Calculations on SrZnRuO4 (I4mm, tetragonal) with r2SCAN yield a density of states within about 0.2 eV of the Fermi energy of 0.439 states/eV per atom. Calculations on Mg4ZnS5 (I4/m) with PBE yield a C33 of 138.1 GPa, a C44 of 53.42 GPa, a Hill-averaged Poisson ratio of 0.233, a longitudinal sound velocity v_l (polycrystalline) of 6.851 km s⁻¹, a transverse sound velocity v_t of the polycrystalline aggregate of 4.043 km s⁻¹ and a θ_D^el of 512.8 K. With PBEsol, we obtain for YGaAl2N4 (Pm) (on the lattice of InGaAl2N4) a lowest zone-centre optic mode frequency (negative when imaginary) of 115.0 1/cm, a direction-averaged optical dielectric constant of 5.800 and a directionally averaged long-wavelength refractive index of 2.408. With SevenNet-l3i5 (machine-learned potential), we obtain for NbN (I41md, tetragonal) an average volume per atom of 11.1 Å³/atom. In experiments on NbN (Fm-3m), the volume is 10.52 Å³/atom (diffraction). Calculations on In7P5As2 (Imm2, orthorhombic) (Imm2 atomic arrangement with 43% mixed pairs) with PBEsol yield a density of 5.022 g/cm³, a mean distance to the closest neighbouring atom of 2.558 Å, a length of lattice vector a of 4.202 Å, a unit-cell edge length b of 29.40 Å and a length of lattice vector c of 5.934 Å. Calculations on CsLi3S2 (P-3m1) with PET-OMAD-S (machine-learned potential) yield a Hill-averaged shear modulus G_H of 3.75 GPa, a Hill Young's modulus E_H of 9.85 GPa, a C11 of 15.43 GPa, a C12 of 8.60 GPa, a C13 of 6.97 GPa and a C33 of 8.57 GPa. With rev-vdW-DF2, we obtain for CuGeAl2S5 (P3m1, trigonal) a density of states within about 0.2 eV of the Fermi energy of 0.357 states/eV per atom. With PBEsol, we obtain for KLaSn2O6 (P4/mmm, tetragonal) a calculated minimum direct band gap of 2.046 eV.